Calculated properties

r²SCAN, harmonic predicts that K2AsH [Cmcm] has a lowest optical phonon at Γ (negative if imaginary) by r2SCAN of 71 cm⁻¹, a highest phonon at Γ without the LO shift by r2SCAN of 2007 cm⁻¹, a lowest phonon among the waves that double the cell (negative if imaginary) by r2SCAN of 34 cm⁻¹, a most imaginary phonon (negative, or 0 if there is none) by r2SCAN of 0 cm⁻¹, a top of the phonon spectrum by r2SCAN of 2023 cm⁻¹ and a mean phonon frequency by r2SCAN of 302 cm⁻¹.
r²SCAN, harmonic predicts that TiLi2N2 [P-3m1] has a lowest optical phonon at Γ (negative if imaginary) by r2SCAN of 112 cm⁻¹, a highest phonon at Γ without the LO shift by r2SCAN of 699 cm⁻¹, a lowest phonon among the waves that double the cell (negative if imaginary) by r2SCAN of -142 cm⁻¹, a most imaginary phonon (negative, or 0 if there is none) by r2SCAN of -142 cm⁻¹ and a top of the phonon spectrum by r2SCAN of 748 cm⁻¹.
r²SCAN+rVV10, harmonic predicts that Al2Pd3Y [P63/mmc] has a lowest optical phonon at Γ (negative if imaginary) by r2SCAN of 67 cm⁻¹, a highest phonon at Γ without the LO shift by r2SCAN of 297 cm⁻¹, a lowest phonon among the waves that double the cell (negative if imaginary) by r2SCAN of 36 cm⁻¹, a most imaginary phonon (negative, or 0 if there is none) by r2SCAN of 0 cm⁻¹, a top of the phonon spectrum by r2SCAN of 307 cm⁻¹ and a mean phonon frequency by r2SCAN of 176 cm⁻¹.
r²SCAN, harmonic gives Hf2Te [C2/m] a lowest optical phonon at Γ (negative if imaginary) by r2SCAN of 45 cm⁻¹, a highest phonon at Γ without the LO shift by r2SCAN of 181 cm⁻¹, a lowest phonon among the waves that double the cell (negative if imaginary) by r2SCAN of 27 cm⁻¹, a most imaginary phonon (negative, or 0 if there is none) by r2SCAN of 0 cm⁻¹, a top of the phonon spectrum by r2SCAN of 184 cm⁻¹ and a mean phonon frequency by r2SCAN of 117 cm⁻¹.
r²SCAN, harmonic gives Nb2ZrN [P4/nmm] a lowest optical phonon at Γ (negative if imaginary) by r2SCAN of 84 cm⁻¹, a highest phonon at Γ without the LO shift by r2SCAN of 531 cm⁻¹, a lowest phonon among the waves that double the cell (negative if imaginary) by r2SCAN of 34 cm⁻¹, a most imaginary phonon (negative, or 0 if there is none) by r2SCAN of 0 cm⁻¹, a top of the phonon spectrum by r2SCAN of 533 cm⁻¹ and a mean phonon frequency by r2SCAN of 247 cm⁻¹.
r²SCAN+rVV10, harmonic gives ZrLa3O [Pm-3m] a lowest optical phonon at Γ (negative if imaginary) by r2SCAN of 81 cm⁻¹, a highest phonon at Γ without the LO shift by r2SCAN of 309 cm⁻¹, a lowest phonon among the waves that double the cell (negative if imaginary) by r2SCAN of 28 cm⁻¹, a most imaginary phonon (negative, or 0 if there is none) by r2SCAN of 0 cm⁻¹, a top of the phonon spectrum by r2SCAN of 362 cm⁻¹ and a mean phonon frequency by r2SCAN of 140 cm⁻¹.
r²SCAN, harmonic gives WZr3N6 [Ia-3] a lowest optical phonon at Γ (negative if imaginary) by r2SCAN of -122 cm⁻¹, a highest phonon at Γ without the LO shift by r2SCAN of 799 cm⁻¹, a lowest phonon among the waves that double the cell (negative if imaginary) by r2SCAN of -82 cm⁻¹, a most imaginary phonon (negative, or 0 if there is none) by r2SCAN of -122 cm⁻¹ and a top of the phonon spectrum by r2SCAN of 805 cm⁻¹.
r²SCAN, harmonic gives Zr2TaSi2 [P4/mbm] a lowest optical phonon at Γ (negative if imaginary) by r2SCAN of 101 cm⁻¹, a highest phonon at Γ without the LO shift by r2SCAN of 435 cm⁻¹, a lowest phonon among the waves that double the cell (negative if imaginary) by r2SCAN of 87 cm⁻¹, a most imaginary phonon (negative, or 0 if there is none) by r2SCAN of 0 cm⁻¹, a top of the phonon spectrum by r2SCAN of 436 cm⁻¹ and a mean phonon frequency by r2SCAN of 237 cm⁻¹.
r²SCAN, harmonic predicts that Au3KGe [P4/nmm] has a lowest optical phonon at Γ (negative if imaginary) by r2SCAN of -40 cm⁻¹, a highest phonon at Γ without the LO shift by r2SCAN of 234 cm⁻¹, a lowest phonon among the waves that double the cell (negative if imaginary) by r2SCAN of -49 cm⁻¹, a most imaginary phonon (negative, or 0 if there is none) by r2SCAN of -49 cm⁻¹ and a top of the phonon spectrum by r2SCAN of 234 cm⁻¹.
r²SCAN, harmonic gives BaGeN2 [Pbca] a lowest optical phonon at Γ (negative if imaginary) by r2SCAN of 36 cm⁻¹, a highest phonon at Γ without the LO shift by r2SCAN of 817 cm⁻¹, a lowest phonon among the waves that double the cell (negative if imaginary) by r2SCAN of 31 cm⁻¹, a most imaginary phonon (negative, or 0 if there is none) by r2SCAN of 0 cm⁻¹, a top of the phonon spectrum by r2SCAN of 817 cm⁻¹ and a mean phonon frequency by r2SCAN of 326 cm⁻¹.
r²SCAN, harmonic predicts that TaTi4C5 [I4/m] has a lowest optical phonon at Γ (negative if imaginary) by r2SCAN of 209 cm⁻¹, a highest phonon at Γ without the LO shift by r2SCAN of 706 cm⁻¹, a lowest phonon among the waves that double the cell (negative if imaginary) by r2SCAN of 122 cm⁻¹, a most imaginary phonon (negative, or 0 if there is none) by r2SCAN of 0 cm⁻¹, a top of the phonon spectrum by r2SCAN of 786 cm⁻¹ and a mean phonon frequency by r2SCAN of 435 cm⁻¹.
r²SCAN, harmonic gives trigonal BiF3 a lowest optical phonon at Γ (negative if imaginary) by r2SCAN of -80 cm⁻¹, a highest phonon at Γ without the LO shift by r2SCAN of 439 cm⁻¹, a lowest phonon among the waves that double the cell (negative if imaginary) by r2SCAN of -39 cm⁻¹, a most imaginary phonon (negative, or 0 if there is none) by r2SCAN of -80 cm⁻¹ and a top of the phonon spectrum by r2SCAN of 448 cm⁻¹.
r²SCAN, harmonic predicts that TiPtSr2O6 [I4/m] has a lowest optical phonon at Γ (negative if imaginary) by r2SCAN of -29 cm⁻¹, a highest phonon at Γ without the LO shift by r2SCAN of 806 cm⁻¹, a lowest phonon among the waves that double the cell (negative if imaginary) by r2SCAN of -26 cm⁻¹, a most imaginary phonon (negative, or 0 if there is none) by r2SCAN of -29 cm⁻¹ and a top of the phonon spectrum by r2SCAN of 831 cm⁻¹.
r²SCAN+rVV10, harmonic predicts that HfCaSb2 [R-3m] has a lowest optical phonon at Γ (negative if imaginary) by r2SCAN of 108 cm⁻¹, a highest phonon at Γ without the LO shift by r2SCAN of 197 cm⁻¹, a lowest phonon among the waves that double the cell (negative if imaginary) by r2SCAN of 45 cm⁻¹, a most imaginary phonon (negative, or 0 if there is none) by r2SCAN of 0 cm⁻¹, a top of the phonon spectrum by r2SCAN of 206 cm⁻¹ and a mean phonon frequency by r2SCAN of 127 cm⁻¹.
r²SCAN, harmonic gives 3R-GaAgO2 a lowest optical phonon at Γ (negative if imaginary) by r2SCAN of 81 cm⁻¹, a highest phonon at Γ without the LO shift by r2SCAN of 670 cm⁻¹, a lowest phonon among the waves that double the cell (negative if imaginary) by r2SCAN of 33 cm⁻¹, a most imaginary phonon (negative, or 0 if there is none) by r2SCAN of 0 cm⁻¹, a top of the phonon spectrum by r2SCAN of 699 cm⁻¹ and a mean phonon frequency by r2SCAN of 325 cm⁻¹. In experiments on GaAgO2 (R-3m), the highest zone-centre phonon is 674 cm⁻¹ (3-layer polytype, powder, Raman).
r²SCAN+rVV10, harmonic predicts that SnAu2CdSeS3 [Cm] has a lowest optical phonon at Γ (negative if imaginary) by r2SCAN of 14 cm⁻¹, a highest phonon at Γ without the LO shift by r2SCAN of 358 cm⁻¹, a lowest phonon among the waves that double the cell (negative if imaginary) by r2SCAN of 6 cm⁻¹, a most imaginary phonon (negative, or 0 if there is none) by r2SCAN of 0 cm⁻¹, a top of the phonon spectrum by r2SCAN of 364 cm⁻¹ and a mean phonon frequency by r2SCAN of 154 cm⁻¹.